DFT-r2SCAN run on aluminum fluoride (space group P4₂/m) finished: V/N = 11.1 Å³/atom [measured: AlF3 (R-3c): volume = 10.90 Å³/atom (diffraction)]
DFT-r2SCAN run on HfW₄C₅ (hafnium tungsten carbide) (space group R3̄m) finished: V/N = 10.7 Å³/atom
DFT-r2SCAN run on MoNi2Cu (space group Fm-3m) finished: V/N = 12.0 Å³/atom
DFT-r2SCAN run on Al₃C₂N (space group R3̄m) finished: V/N = 11.2 Å³/atom
r²SCAN+rVV10 run on TaPtTe₃ (tantalum platinum telluride) (space group R3̄m) finished: V/N = 25.9 Å³/atom
DFT-r2SCAN run on VReOsGe (vanadium rhenium osmium germanide) (space group F4̄3m) finished: V/N = 13.8 Å³/atom
r²SCAN+U run on manganese tungstate (space group I4₁md) finished: V/N = 11.7 Å³/atom [measured: MnWO4 (P2/c): volume = 11.50 Å³/atom (diffraction)]
DFT-r2SCAN run on CuIrO₃ (copper iridium oxide) (space group P1̄) finished: V/N = 10.8 Å³/atom
DFT-r2SCAN run on In₉B (indium boride) (space group P2₁/m) finished: V/N = 24.6 Å³/atom
DFT-r2SCAN run on LaNiMn2N3 (space group Cmcm) finished: V/N = 11.8 Å³/atom
DFT-r2SCAN run on Mn3Co (space group Immm) finished: V/N = 12.9 Å³/atom
DFT-r2SCAN run on Th2BeSi (space group Amm2) finished: V/N = 23.0 Å³/atom
DFT-r2SCAN run on Ti5NiN (space group P4/mmm) finished: V/N = 13.9 Å³/atom
r²SCAN+rVV10 run on In2Ge3Sb2 (space group P3) finished: V/N = 29.1 Å³/atom
DFT-r2SCAN run on Ba-Cr-Fe compound BaCr₅Fe₃ (space group P3̄m1) finished: V/N = 17.5 Å³/atom
DFT-r2SCAN run on TaW₂Ge (tantalum tungsten germanide) (space group P4/mmm) finished: V/N = 16.0 Å³/atom
r²SCAN+rVV10 run on Co₂Al₂S₅ (cobalt aluminum sulfide) (space group P1) finished: V/N = 19.7 Å³/atom
DFT-r2SCAN run on Ba₂Sr₂BeO₅ (barium strontium beryllium oxide) (space group P2₁/m) finished: V/N = 17.9 Å³/atom
DFT-r2SCAN run on SrW₅Si₃ (strontium tungsten silicide) (space group P4/nmm) finished: V/N = 17.0 Å³/atom
DFT-r2SCAN run on Ag2CdGeO4 (space group Pbcn) finished: V/N = 13.2 Å³/atom
DFT-r2SCAN run on Sr₂NiGa₅Si (strontium nickel gallium silicide) (space group Pmma) finished: V/N = 20.9 Å³/atom
r²SCAN+U+rVV10 run on TiAsO₃ (space group Pmm2) finished: V/N = 12.3 Å³/atom
DFT-r2SCAN run on CaZn₂CoTe₄ (calcium zinc cobalt telluride) (space group Pmn2₁) finished: V/N = 29.0 Å³/atom
DFT-r2SCAN run on Ta₃Pt₄C (tantalum platinum carbide) (space group P4mm) finished: V/N = 14.9 Å³/atom
r²SCAN+U run on manganese(II) oxide (space group Pca2₁) finished: V/N = 13.6 Å³/atom [measured: MnO (Fm-3m): volume = 10.97 Å³/atom (diffraction)]
DFT-r2SCAN run on Ti2GaSi (space group P4/mbm), no spin finished: V/N = 15.5 Å³/atom
r²SCAN+rVV10 run on Sc₂GeS₅ (space group P1̄) finished: V/N = 21.4 Å³/atom
r²SCAN+rVV10 run on ScAl4Bi4 (space group P1) finished: V/N = 25.3 Å³/atom
r²SCAN+rVV10 run on NaBiO₂ (sodium bismuth oxide) (space group R3̄m) finished: V/N = 14.8 Å³/atom [measured: NaBiO2 (C2/c): volume = 15.60 Å³/atom (diffraction)]
DFT-r2SCAN run on zinc aluminum selenide (space group P4̄2c) finished: V/N = 26.5 Å³/atom [measured: ZnAl2Se4 (I-4): volume = 23.58 Å³/atom (diffraction)]
r²SCAN+rVV10 run on Ti₂Se₅ (titanium selenide) (space group P1̄) finished: V/N = 22.1 Å³/atom
r²SCAN+rVV10 run on Mg-Ag-Bi compound MgAg₄Bi₂ (space group C2/c) finished: V/N = 22.3 Å³/atom